DFT results

Task: estimate the r2SCAN+rVV10 result for C₂₀H₁₈Fe₃N₄O₁₈ (space group P1̄).
Answer: atomic volume 8.8 Å³/atom

Q: What does r2SCAN+rVV10 give for H₂HgS (space group C2/m)?
A: The atomic volume is 18.4 Å³/atom.

Q: What does DFT (r2SCAN) give for InNdNi (space group P6̄2m)?
A: The atomic volume is 21.4 Å³/atom.

Q: What does DFT (r2SCAN) give for MoPd₄Pt₃ (space group Pmmn)?
A: The atomic volume is 15.0 Å³/atom.

Task: estimate the DFT (r2SCAN) result for Al₄Ni₂Sc₃ (space group P6̄).
Answer: atomic volume 16.6 Å³/atom

Q: What does DFT (r2SCAN) give for Mg₂Zr (space group I4/mmm)?
A: The atomic volume is 22.3 Å³/atom.

Task: estimate the r2SCAN+rVV10 result for MgSb2Te4 (space group R-3m).
Answer: atomic volume 31.2 Å³/atom

Task: estimate the r2SCAN+rVV10 result for KCuZrTe2Se (space group Cmcm).
Answer: atomic volume 26.7 Å³/atom

Q: What does r2SCAN+rVV10 give for In₂Sb₃ (space group R3̄m)?
A: The atomic volume is 28.7 Å³/atom.

Q: What does DFT (r2SCAN) give for RuRhGa2 (space group P4/mmm)?
A: The atomic volume is 13.4 Å³/atom.

Task: estimate the DFT (r2SCAN) result for Co₄Fe (space group I4/mmm).
Answer: atomic volume 11.2 Å³/atom

Task: estimate the r2SCAN+U result for KCr(C₂O₄)₂·2H₂O (space group C2/m).
Answer: atomic volume 11.7 Å³/atom
When KCr(C2O4)2·2H2O (C2/m) is measured, the volume is 11.79 Å³/atom (298 K, diffraction).

Task: estimate the r2SCAN+U result for Ba₄CaCr₄Cu₂F₂₈ (space group C2).
Answer: atomic volume 13.8 Å³/atom

Q: What does DFT (r2SCAN) give for O₅Ra₃Ti (space group I4/mcm)?
A: The atomic volume is 19.1 Å³/atom.

Q: What does DFT (r2SCAN) give for Al₃C₃Mn₄Ti₂ (space group C2/c)?
A: The atomic volume is 11.9 Å³/atom.

Task: estimate the DFT (r2SCAN) result for As₂Pd₂Y (space group P4/nmm).
Answer: atomic volume 18.7 Å³/atom

Q: What does DFT (r2SCAN) give for AuGaLaZn₂ (space group Imm2)?
A: The atomic volume is 20.1 Å³/atom.

Q: What does r2SCAN+U give for GaNaNpO₅ (space group C2/c)?
A: The atomic volume is 14.3 Å³/atom.

Task: estimate the r2SCAN+rVV10 result for As₃Cl₂GeLa₆ (space group C2/m).
Answer: atomic volume 28.5 Å³/atom

Task: estimate the DFT (r2SCAN) result for CaLa₄Sn₁₅ (space group P4/mmm).
Answer: atomic volume 27.4 Å³/atom

Task: estimate the r2SCAN+rVV10 result for PBr₇ (phosphorus heptabromide) (space group Pnma).
Answer: atomic volume 32.1 Å³/atom
When it is measured, the volume is 34.08 Å³/atom (diffraction).

Task: estimate the r2SCAN+U result for Ruddlesden–Popper Fe₂O₇SrTb₂.
Answer: atomic volume 12.3 Å³/atom
Experimentally, Fe2O7SrTb2 (P42/mnm) has a volume of 12.42 Å³/atom (diffraction).

Task: estimate the DFT (r2SCAN) result for Ag₄Au₃Ga₂ (space group C2/m).
Answer: atomic volume 17.0 Å³/atom

Q: What does DFT (r2SCAN) give for Au₅Cu₄Mg (space group P4/mmm)?
A: The atomic volume is 15.1 Å³/atom.